Si2TeS3 [Cm] by DFT-LDA -> calculated band gap 1.41 eV
GaAsSe4 [P-42c] by HSE06+D3 -> density 4.322 g/cm³, mean distance to the nearest neighbour 2.353 Å, lattice constant a 6.250 Å, lattice constant c 9.059 Å, mean distance from the As site to its 4 nearest neighbours 2.340 Å
In5N2PSb2 [Cm] by HSE03 -> calculated band gap 0.00 eV
B2AsSb [R3m] by PBEsol+D3 -> calculated band gap 0.60 eV
Sn3Ge5 [R3m] by HSE06 hybrid DFT -> calculated band gap 0.00 eV
Al3In3P5As [Cm] by r2SCAN+D4 -> volume 23.2 Å³ per atom
chalcopyrite GaAgS2 [I-42d], +1.2% uniaxial strain along [110] by TASK -> calculated smallest direct gap 2.370 eV [measured: unstrained GaAgS2 (chalcopyrite, I-42d): band gap = 2.55 eV]
Rb3TeO3F3 [R3] by SevenNet-l3i5 (machine-learned potential) -> lowest optical phonon at the zone centre (negative if imaginary) 40.30 cm⁻¹
PtFeSi2 [P4/mmm] by r2SCAN+SOC -> density of states within about 0.2 eV of the Fermi level 0.268 states/eV per atom, largest spin moment on one atom 1.713 μB, largest orbital moment on one atom, in size 0.009 μB
tetragonal SiS2 [I-42d], +1% uniaxial strain along [100], other dimensions held by PET-OMat-S (machine-learned potential) (remark: without LO-TO splitting) -> highest zone-center phonon frequency 527 cm⁻¹ [measured: unstrained SiS2 (bulk chain structure of edge-sharing tetrahedra, Ibam): highest zone-centre phonon = 630 cm⁻¹ (Raman)]
InVO4 [Cmcm] by DD-r2SCANH -> calculated band gap 5.88 eV
Mg2NaRbAs2 [P4mm] by HSE06 hybrid DFT -> calculated smallest direct gap 1.490 eV, shear modulus (Hill average) 14.88 GPa, Young's modulus (Hill average) 36.55 GPa, elastic constant C11 70.58 GPa, elastic constant C12 5.08 GPa, elastic constant C13 12.42 GPa
RbMgBi [P4/nmm] by DFT-LDA -> bulk modulus 23 GPa
Rb4Br3I [Cmmm] by r2SCAN+SOC -> formation energy -2.01 eV per atom
AlTlCu2Se2S2 [P1] by HSE06 hybrid DFT -> volume 22.1 Å³ per atom
CrMgCl6 [R-3] by HSEsol -> net magnetic moment 0.25 μB per atom